Computed values

[r²SCAN] Ba(N3)Cl (P21/m, #11): density ρ = 3.67 g/cc, E_compound − E_competing phases = 15 meV atom⁻¹, E_coh per atom = 4.62 eV per atom
[r²SCAN+rVV10] BaMgGeSe4 (Ama2): atomic volume = 29.4 Å3/atom
[r²SCAN+U] lithium manganese fluoride (Li3MnF6) (C2/m, #12) (remark: the magnetic order is undecided): magnetic moment per atom = 0.00 μB/atom
[derived from r²SCAN and from the RPA on formation and cohesion (on PBE's orbitals)] Cs3(B12H12)Br (R-3m, #166): RPA correction to the formation energy = 0.02 eV per atom
[r²SCAN+U] manganese hafnium oxide (MnHfO3) (R3c, #161): maximum local magnetic moment = 4.17 μ_B, magnetic polarization J = 0.00 T, energy advantage of parallel spin alignment over the best alternative arrangement = -24 meV per magnetic atom
[r²SCAN] beryllium aluminum boride (BeAlB2) (R3m, #160): bulk modulus K = 131 GPa
[r²SCAN+D4] (C3NSCl3)2(Cl2) (P-1, #2): atomic volume = 20.2 Å3/atom
[GGA-PBE] BaCuGe (P63/mmc): calculated bandgap energy = 0.00 eV
[PBE linear response, mean field] lutetium vanadium germanide (LuVGe) (I4/mmm, #139), transition: Néel: mean-field Néel temperature T_N from linear-response theory = 571 K
[r²SCAN] cesium silver chloride (CsAgCl2) (I-42d, #122): density ρ = 4.11 g/cc, E_coh per atom = 2.97 eV per atom
[HSEsol] potassium lithium aluminum phosphide (K2LiAlP2) (Ibam, #72): atomic volume = 22.4 Å3/atom
[r²SCAN] half-Heusler ZrCoBi: magnetic moment per atom = 0.00 μB/atom
[r²SCAN] V3O2F4 (P42/mnm, #136): maximum local magnetic moment = 1.76 μ_B, magnetic polarization J = 0.00 T, energy advantage of parallel spin alignment over the best alternative arrangement = -4 meV per magnetic atom
[GGA-PBE] vanadium tungsten oxide (VWO5) (P4/nmm, #129): atomic volume = 15.4 Å3/atom
[r²SCAN+U] iron chromium fluoride (Fe3Cr2F15) (C2/c, #15): magnetic moment per atom = 0.00 μB/atom
[r²SCAN] CdCl2-type NiCl2 (R-3m): atomic volume = 20.8 Å3/atom [experiment: volume 20.31 Å³/atom (diffraction)]
[r²SCAN] hafnium manganese phosphide (HfMnP) (Pnma, #62): density ρ = 10.23 g/cc, E_compound − E_competing phases = -86 meV atom⁻¹, E_coh per atom = 5.37 eV per atom, density of states at the Fermi level = 0.21 per eV per atom
[r²SCAN+U] CoCrF6 (P21/c): atomic volume = 11.8 Å3/atom
[r²SCAN] alpha-PbF2 (Pnma): formation energy per atom = -2.53 eV per atom [experiment: formation enthalpy -677 kJ/mol (orthorhombic)]
[r²SCAN+rVV10] NaOH·2H2O (Cm, #8): atomic volume = 9.0 Å3/atom
[r²SCAN+rVV10] silver tin telluride (Ag2SnTe3) (Cc, #9): atomic volume = 32.8 Å3/atom
[r²SCAN+U] NiCrO4 (Cmcm): formation energy per atom = -1.56 eV per atom
[r²SCAN+U] molybdenum oxide (Mo3O8) (Cmmm, #65): density ρ = 4.68 g/cc, E_compound − E_competing phases = 52 meV atom⁻¹, density of states at the Fermi level = 0.17 per eV per atom
[GGA-PBE] cesium thorium iodide (Cs2ThI6) (P-3m1, #164): formation energy per atom = -1.44 eV per atom
[GGA-PBE] Cr4SiB4 (Immm, #71): calculated bandgap energy = 0.00 eV
[an independent-particle absorption spectrum (r²SCAN+U, shifted to HSE06's gap)] MgMn2O4 (magnesium manganite) (I41/amd, #141), gap: HSE06, wavelength: 589, thickness: 500: Abbe number V_d = 19.9
[r²SCAN] lithium nickel nitride (Li6NiN3) (Cm, #8): density ρ = 2.51 g/cc, E_coh per atom = 3.16 eV per atom
[r²SCAN] gold tantalum chloride (AuTaCl7) (P1, #1): formation energy per atom = -1.18 eV per atom
[r²SCAN+rVV10] SiCl (silicon monochloride) (P-3m1, #164): calculated direct gap E_g^dir = 1.32 eV
[r²SCAN+rVV10] rubidium iron bromide (Rb2FeBr5) (P4/mmm, #123): maximum local magnetic moment = 3.87 μ_B, magnetic polarization J = 0.00 T, energy advantage of parallel spin alignment over the best alternative arrangement = -162 meV per magnetic atom
[HSE] AgBI4 (Aea2, #41): calculated bandgap energy = 3.39 eV
[GGA-PBE] CuBrCl8 (P1): maximum local magnetic moment = 0.65 μ_B, magnetic polarization J = 0.00 T, energy advantage of parallel spin alignment over the best alternative arrangement = 0.0 meV per magnetic atom